In2PAs (space group P-4m2); GFN1-xTB (tight binding); elastic constant C44 23.73 GPa; Poisson's ratio (Hill average) 0.358; Vickers hardness (empirical estimate) 2.851 GPa; longitudinal speed of sound in a polycrystal 4.089 km/s; transverse speed of sound in a polycrystal 1.921 km/s; elastic Debye temperature 214.0 K
CuAu-I ordered In₀.₅Ga₀.₅As (space group No. 115); revPBE (remark: doubtful); elastic constant C44 38.00 GPa; Poisson's ratio (Hill average) 0.254; Vickers hardness (empirical estimate) 4.431 GPa; longitudinal speed of sound in a polycrystal 4.177 km/s; transverse speed of sound in a polycrystal 2.399 km/s; elastic Debye temperature 263.7 K
ScBiAl₂O₆ (space group No. 146); PET-OMat-S (machine-learned potential); elastic constant C44 80.13 GPa; Poisson's ratio (Hill average) 0.263; longitudinal speed of sound in a polycrystal 6.667 km/s; transverse speed of sound in a polycrystal 3.779 km/s; elastic Debye temperature 567.7 K
L10 CoPt; SevenNet-0 (machine-learned potential); elastic constant C44 95.48 GPa; Poisson's ratio (Hill average) 0.353; longitudinal speed of sound in a polycrystal 4.431 km/s; transverse speed of sound in a polycrystal 2.111 km/s; elastic Debye temperature 296.2 K
Zr₆AlSiC₄ (space group No. 187); PET-OMat-S (machine-learned potential); elastic constant C44 101.7 GPa
Al₃P₂As (space group No. 156); GFN1-xTB (tight binding); elastic constant C44 29.72 GPa; Poisson's ratio (Hill average) 0.287; Vickers hardness (empirical estimate) 5.200 GPa; longitudinal speed of sound in a polycrystal 6.407 km/s; transverse speed of sound in a polycrystal 3.501 km/s; elastic Debye temperature 418.3 K
TaMoC₂ (space group No. 123), lattice fixed to that of ZrTaC₂; SevenNet-0 (machine-learned potential); elastic constant C44 33.62 GPa; Poisson's ratio (Hill average) 0.414; longitudinal speed of sound in a polycrystal 4.884 km/s; transverse speed of sound in a polycrystal 1.868 km/s; elastic Debye temperature 275.1 K
Ni₂NCl (space group No. 115); DFT (LDA); elastic constant C44 -1.15 GPa
SnSi₅C₆ (space group No. 156); MACE-MPA-0 (machine-learned potential); elastic constant C44 108.1 GPa
LaBiTi₂O₆ (space group No. 123); SevenNet-l3i5 (machine-learned potential); elastic constant C44 19.11 GPa; Poisson's ratio (Hill average) 0.376; longitudinal speed of sound in a polycrystal 5.451 km/s; transverse speed of sound in a polycrystal 2.427 km/s; elastic Debye temperature 352.2 K
CeLi₂P₂ (space group No. 129); MACE-MPA-0 (machine-learned potential); elastic constant C44 38.70 GPa; Poisson's ratio (Hill average) 0.259; longitudinal speed of sound in a polycrystal 4.643 km/s; transverse speed of sound in a polycrystal 2.648 km/s; elastic Debye temperature 339.9 K
ordered Ta₀.₅Nb₀.₅ (space group No. 221); DFT-PBEsol; elastic constant C44 50.29 GPa; Poisson's ratio (Hill average) 0.373; longitudinal speed of sound in a polycrystal 4.578 km/s; transverse speed of sound in a polycrystal 2.062 km/s; elastic Debye temperature 266.3 K; vs lab value: Ta0.5Nb0.5 (alloy, Im-3m): Debye temperature 239 K (calorimetric, T³ term of normal-state heat capacity)
SnCSi₆ (space group No. 160); PET-OMat-S (machine-learned potential); elastic constant C44 47.18 GPa; Poisson's ratio (Hill average) 0.261; Vickers hardness (empirical estimate) 7.734 GPa; longitudinal speed of sound in a polycrystal 6.966 km/s; transverse speed of sound in a polycrystal 3.959 km/s; elastic Debye temperature 491.0 K
In2TeSe (space group R3m); DFT (LDA); elastic constant C44 10.94 GPa
MoPtSi (space group No. 216); DFT (LDA); elastic constant C44 11.99 GPa; Poisson's ratio (Hill average) 0.482; longitudinal speed of sound in a polycrystal 4.607 km/s; transverse speed of sound in a polycrystal 0.855 km/s; elastic Debye temperature 114.0 K
Hf₃Nb₂N₅ (space group No. 166); PET-OMat-S (machine-learned potential); elastic constant C44 171.4 GPa; Poisson's ratio (Hill average) 0.299; longitudinal speed of sound in a polycrystal 6.071 km/s; transverse speed of sound in a polycrystal 3.252 km/s; elastic Debye temperature 480.2 K